Ag2Cu3NiSn2 (Pm) by DFT-LDA => formation energy per atom 0.01 eV per atom
trigonal Ga₂InLi₂As (P3m1) by GGA-PBEsol => density of states within about 0.2 eV of the Fermi energy 0.260 states/eV per atom
Ga4Sb3N (P-43m) by r²SCAN => V/N 23.6 Å3/atom
SnZr2S6, sheet by GGA-PBE => direction-averaged hole mass m_h (harmonic mean) 0.328 m_0
rhombohedral AlFeO₃ (R32), at 4 GPa by r²SCAN => magnetization M 0.00 μB/atom; vs measured: AlFeO3 (orthorhombic, Pna21) at ambient pressure: saturation moment per atom 0.08 μB (powder, approximate, spontaneous magnetization per Fe)
tetragonal SnTiBa₂O₆ (P4/mmm), +0.75% biaxial strain in the (001) plane by rigid-ion Morse (force field) => V/N 13.5 Å3/atom
cubic zirconium(III) nitride (Fm-3m), on the lattice of TiN by WC => density of states within about 0.2 eV of the Fermi energy 0.257 states/eV per atom, average Fermi velocity 12.26 10⁵ m/s
Sn4ZnTe5 (I4/mmm) by GGA-PBEsol => V/N 29.5 Å3/atom
cubic Cd₂AgAu (Fm-3m), on the lattice of AuAgZn2 by GGA-PBE => density of states within about 0.2 eV of the Fermi energy 0.223 states/eV per atom, average Fermi velocity 15.32 10⁵ m/s
orthorhombic lanthanum titanium trioxide (Pnma), +1.5% biaxial strain in the (001) plane by GGA-PBEsol (remark: doubtful: the average over energy may be far from the value at the Fermi level itself, and can even change the other way) => density of states within about 0.4 eV of the Fermi energy 0.435 states/eV per atom
tetragonal ordered Cd₀.₅Hg₀.₅I₂ (P-4m2), -1.5% biaxial strain in the (001) plane by PBE+D3(BJ) => V/N 39.9 Å3/atom
Sr2NBr (R-3m), on the lattice of Sr2NCl by PBE+D2 => calculated smallest direct gap 1.817 eV
trigonal CSi₃ (P3m1), +2.4% biaxial strain in the (0001) plane, other dimensions held by Tersoff (force field) => energy relative to the unstrained structure 15.08 meV atom⁻¹, average of the two in-plane principal stresses (tension taken as positive) 6.559 GPa
orthorhombic CdAuGe₈ (Cmmm) by GGA-PBEsol (remark: doubtful) => unit-cell edge length c 6.160 Å
ZnIn5 (R32), +1% biaxial strain in the (0001) plane by r²SCAN => ε_zz (z normal to the (0001) plane) -0.853 %
orthorhombic Ni₅Pt₄Fe₂Mn (Pmm2), -2% biaxial strain in the (100) plane by SevenNet-l3i5 (machine-learned potential) => energy relative to the unstrained structure 6.806 meV atom⁻¹, average of the two in-plane principal stresses (tension taken as positive) -4.581 GPa
monoclinic ordered Zr₀.₁₂₅Ti₀.₈₇₅N (C2/m) by GFN1-xTB (tight binding) => V/N 9.2 Å3/atom
tetragonal ordered Ge₀.₅Si₀.₅S₂ (I-4), +3% uniaxial strain along [001], other dimensions held by GGA-PBE => mean nearest-neighbor separation 2.176 Å, distance from silicon to the closest atom in its first coordination shell 2.157 Å, largest Si–ligand distance in the first coordination shell 2.157 Å
SnHgSe2 (R-3m) by MACE-MPA-0 (machine-learned potential) => formation energy per atom -0.27 eV per atom
vacancy-ordered double perovskite Cs2MoCl6 (Fm-3m) by GGA-PBE => ρ_calc 3.222 g cm⁻³, mean nearest-neighbor separation 2.700 Å, unit cell dimension a 10.58 Å, average nearest-neighbor distance at the 6-coordinate Mo site 2.400 Å; vs measured: a = 10.212 Å (single crystal, 293 K, single-crystal X-ray diffraction)
hexagonal gallium monophosphide (P-6m2) by r²SCAN+rVV10 => Voigt–Reuss–Hill shear modulus 26.84 GPa, polycrystalline Young's modulus (Hill) 66.87 GPa, C11 223.0 GPa, C12 90.83 GPa, C13 8.79 GPa; vs measured: GaP (F-43m): shear modulus 56.5 GPa, Young's modulus 140 GPa
cubic calcium difluoride (Fm-3m) by GGA-PBE (remark: doubtful; without LO-TO splitting) => highest optical phonon frequency at Γ 305 cm-1; vs measured: highest zone-centre phonon 320 cm⁻¹ (fluorite, Raman spectroscopy)
hexagonal Al₃Zr₃C₅ (P6₃/mmc), -0.5% uniaxial strain along [1-100] by GGA-PBE => mean lateral strain ε_lat 0.106 %
triclinic Cr₃Sr₂BaO₉ (P1) by r²SCAN => magnetization M 0.40 μB/atom